Calculated properties

We ran r2SCAN on CaSn2S3 (space group I4/mmm) (+0.5% uniaxial strain along [100]) and found that its atomic volume is 24.3 Å³/atom.
When NiPdO2 (space group I4122) is calculated with PET-OMAD-S (machine-learned potential), the atomic volume is 10.9 Å³/atom.
We ran PBEsol+D3(BJ) on ordered Mg0.25Zn0.75Se (space group Pm) and found that its atomic volume is 23.2 Å³/atom.
When Sr4OSe3 (space group R-3m) is calculated with PBEsol, the atomic volume is 26.1 Å³/atom.
When ordered In0.2Al0.8Sb0.8P0.2 (space group Cm) is calculated with r2SCAN-L, the atomic volume is 28.2 Å³/atom.
When Mg2ZrO4 (space group Pbam) is calculated with r2SCAN, the atomic volume is 11.5 Å³/atom.
When Nb2CSi (space group Imm2) is calculated with PBEsol, the atomic volume is 12.9 Å³/atom.
When wurtzite BP (space group P63mc) (-3.6% uniaxial strain along [0001]) is calculated with r2SCAN, the atomic volume is 11.3 Å³/atom. In experiments on unstrained BP (F-43m), the volume is 11.68 Å³/atom (diffraction).
When HfSc5Ru4Ga2 (space group I4/mmm) is calculated with PET-OMat-S (machine-learned potential), the atomic volume is 17.4 Å³/atom.
When ScRhCuZn (space group F-43m) is calculated with LAK, the atomic volume is 15.5 Å³/atom.
When Ta2Fe2Ir3Rh (space group Fmmm) is calculated with r2SCAN, the atomic volume is 14.4 Å³/atom.
We ran LDA on ScHf2Pt3 (space group P4/mmm) and found that its atomic volume is 17.2 Å³/atom.
When SnPbSi2O8 (space group Cmm2) is calculated with HSE06, the atomic volume is 10.1 Å³/atom.
When Ge3C (space group R-3m) is calculated with PBEsol, the atomic volume is 17.2 Å³/atom.
When ordered Ag2MgIn0.5Ga0.5 (space group P4/mmm) is calculated with r2SCAN, the atomic volume is 17.9 Å³/atom.
We ran PET-OMAD-S+D3(BJ) (machine-learned potential) on CuNbO3 (space group C2/m) ((001) plane strained biaxially by +0.8%) and found that its atomic volume is 12.9 Å³/atom. Experimentally, unstrained CuNbO3 (C2/m) has a volume of 13.54 Å³/atom (diffraction).
We ran LDA on ordered In0.25Ga0.5Al0.25As (space group Amm2) (uniaxially strained by -1% along [100]) and found that its atomic volume is 23.4 Å³/atom.
We ran HISS on V5W4 (space group P-3m1) and found that its atomic volume is 14.1 Å³/atom.
We ran r2SCAN+rVV10 on Sr3Ti2ZrO9 (space group P-3m1) and found that its atomic volume is 12.6 Å³/atom.
We ran rev-vdW-DF2 on Ca2Sn4Se5S (space group Cmmm) and found that its atomic volume is 27.5 Å³/atom.
We ran PBEsol on ordered W1.5Mo1.5Al (space group P-4m2) and found that its atomic volume is 15.2 Å³/atom.
We ran BLYP+D3(BJ) on Ga3PAs2 (space group Imm2) and found that its atomic volume is 22.3 Å³/atom.
We ran r2SCAN on Y6Al2N (space group Fm-3m) and found that its atomic volume is 24.6 Å³/atom.
We ran r2SCAN on Co3V2O8 (space group P-1) and found that its atomic volume is 12.1 Å³/atom. As measured, Co3V2O8 (Cmce) has a volume of 11.07 Å³/atom (diffraction).
When L12 TiPd3 (space group Pm-3m) (+2% biaxial strain in the (001) plane) is calculated with HSE06, the atomic volume is 14.9 Å³/atom. When unstrained TiPd3 (Pm-3m) is measured, the volume is 13.94 Å³/atom (diffraction).
When ZrNbMo (space group I4mm) is calculated with PBEsol, the atomic volume is 18.0 Å³/atom.
We ran r2SCAN on TaIr2Ga (space group I4/mmm) and found that its atomic volume is 15.0 Å³/atom.
We ran LDA on CsHS (space group P21/m) and found that its atomic volume is 27.6 Å³/atom.
We ran r2SCAN+SOC on ZrNb2Si2 (space group P4/mbm) and found that its atomic volume is 16.7 Å³/atom.
We ran PET-OMAD-S (machine-learned potential) on CdHg6Te7 (space group R3m) and found that its atomic volume is 34.6 Å³/atom.
We ran HSE06 on Rh3Si2 (space group C2/m) and found that its atomic volume is 13.6 Å³/atom.
When HfZrMoAu (space group F-43m) is calculated with LDA, the atomic volume is 17.9 Å³/atom.